Within SevenNet-l3i5 (machine-learned potential), tetragonal MgK2SnS4 in P-42m, #111 is found to have a shear modulus (Hill average) of 6.68 GPa, a Young's modulus (Hill average) of 18.42 GPa, an elastic constant C11 of 27.13 GPa, an elastic constant C12 of 24.05 GPa, an elastic constant C13 of 19.12 GPa and an elastic constant C33 of 56.84 GPa.
Within r2SCAN+D3(BJ), triclinic C14H10P4 in P-1, #2 is found to have a volume of 11.8 Å³ per atom.
Within MS-B86bl, rhombohedral IrCo2PtAl4 in R-3m, #166 (remark: doubtful: it includes the strain energy of another functional's geometry) is found to have a formation energy of -0.87 eV per atom.
hexagonal Ti3Sn was studied in HSE06, where its calculated band gap equals 0.00 eV.
Measurements on unstrained PbO2 (β, P42/mnm) find an optical gap of 1.7 eV. Within r2SCAN, orthorhombic PbO2 in Pnma, #62 (+0.75% biaxial strain in the (010) plane) is found to have a calculated band gap of 0.00 eV.
Within PBEsol, MAX-phase Ta2GaC (+2.25% uniaxial strain along [1-100]) is found to have a density of states within about 0.2 eV of the Fermi level of 0.396 states/eV per atom, an energy relative to the unstrained cell of 5.469 meV/atom and a uniaxial stress, positive in tension of 5.586 GPa.
tetragonal TiPt2Al in P4/mmm, #123 (-2% biaxial strain in the (001) plane) was studied in PET-MAD-S 1.6 (machine-learned potential), where its lowest optical phonon at the zone centre (negative if imaginary) equals 75.36 cm⁻¹.
Within r2SCAN+D4, Sb3S4 in R-3m is found to have a density of states within about 0.2 eV of the Fermi level of 0.365 states/eV per atom.
Within PET-OMat-S (machine-learned potential), tetragonal Co3Ni2 in P4/mmm, #123 is found to have a volume of 10.8 Å³ per atom.
Mn3NbZn8 in P3m1 (at 5 GPa) was studied in vdW-DF2 (remark: doubtful: the result may owe much to the strain of another method's geometry), where its magnetic moment equals 0.62 μB per atom.
Within r2SCAN+rVV10, orthorhombic NbWTa2Te8 in Pmm2, #25 is found to have a formation energy of -0.34 eV per atom.
Within LDA, triclinic C4H5N3O2 in P1, #1 (+2% uniaxial strain along [010], other dimensions held) is found to have a calculated band gap of 2.32 eV.
Within rSCAN, BaAgCrTe3 in P21/m (spins ferromagnetic) is found to have a largest spin moment on one atom of 3.403 μB.
Measurements on KTe (P63/mmc) find a volume of 42.70 Å³/atom (diffraction). Within MACE-MPA-0+D3(BJ) (machine-learned potential), orthorhombic KTe in Pbam, #55 is found to have a volume of 34.5 Å³ per atom.
rhombohedral Al4As3Sb in R3m, #160 (-1% uniaxial strain along [0001]) was studied in LAK, where its volume equals 25.1 Å³ per atom.
Within r2SCAN-L, Mn2B2Ga in Cmmm is found to have a density of states within about 0.2 eV of the Fermi level of 0.469 states/eV per atom, a spin polarisation near the Fermi level of 40.49 % and a largest spin moment on one atom of 0.478 μB.